First-principles data

## BiO2 [I41/amd]
MS-B86bl results
cell volume per atom: 18.0 Å³ per atom
experiment: BiO2 (P21/m): volume 23.80 Å³/atom (298 K, diffraction)

## Fe5Sn [P4/mmm]
PET-OMat-S (machine-learned potential) results
lowest optical phonon frequency at Γ (imaginary shown as negative): 108.8 cm^-1